compound & symmetry & case & theory & remark & result & measured \\
\hline
orthorhombic NiTiSi & - & neutral Ni-on-Ti antisite defect, 24-atom host supercell, chemical potentials taken from the elemental phases & r²SCAN+rVV10 & - & formation enthalpy 2.17 eV & - \\
GaBNP & P3m1 & - & hybrid DFT (HSE06) & - & calculated lowest direct bandgap 1.375 eV & - \\
Sn3Ge2Si7 & Cm & C substituting for Ge (next to 4 Si), 1 in 6 & DFT (r2SCAN) & - & density of states within about 0.4 eV of the Fermi energy 0.116 states/eV per atom & - \\
Sn$_2$Nb$_2$ZrHf & #107 & (100) slab, film 6.0 angstroms in thickness & PET-OMat-S (machine-learned potential) & - & surface energy 1.73 J m⁻² & - \\
Al$_2$Ga$_2$InSb$_5$ & #8 & (010) slab, film 6.6 angstroms in thickness & hybrid DFT (HSE06) & - & surface energy 0.56 J m⁻² & - \\
tetradymite Bi$_2$Te$_2$S & - & Gd-for-Bi substitution, on 1 of 14 sublattice sites & HSE06+D3(BJ) & - & calculated max. energy gap near E$_F$ 0.822 eV; calculated occupied-unoccupied gap 0.822 eV; total magnetic moment per cell 7 Bohr magnetons; largest on-site spin moment 6.881 Bohr magnetons & undoped Bi2Te2S (R-3m): band gap 0.22 eV (polycrystal, from the Seebeck coefficient against temperature) \\
RhFeNb$_6$ & #200 & Pt-for-Rh substitution, on 1 of 4 sublattice sites & r²SCAN+rVV10 & doubtful: the average over energy may be far from the value at the Fermi level itself, and can even change the other way & density of states within about 0.4 eV of the Fermi energy 0.754 states/eV per atom & - \\
HgCdSSe & #31 & (100) slab, film 10.6 angstroms in thickness & DFT (r2SCAN) & - & surface energy 0.26 J m⁻² & - \\
stannite-type SnHgCu$_2$Te$_4$ & - & Mn-for-Sn substitution, on 1 of 4 sublattice sites & DFT (PBEsol) & doubtful: the moment doesn't fit the electron count, so bands are partly filled on this k-mesh & total magnetic moment per cell 3.224 Bohr magnetons; largest on-site spin moment 3.751 Bohr magnetons & - \\
Ni$_2$CeSi$_2$ & #139 & neutral Ce vacancy, 25-atom host supercell, chemical potentials taken from the elemental phases & PET-OMat-S (machine-learned potential) & - & formation enthalpy 4.32 eV & - \\
GaCr$_6$Ge & #200 & Sn-for-Ga substitution, on 1 of 4 sublattice sites & DFT (PBEsol) & - & density of states within about 0.4 eV of the Fermi energy 0.730 states/eV per atom & - \\
Al$_3$InAs$_3$Sb & #8 & (010) slab, film 10.4 angstroms in thickness & DFT (LDA) & - & CBM depth below vacuum 4.41 eV & - \\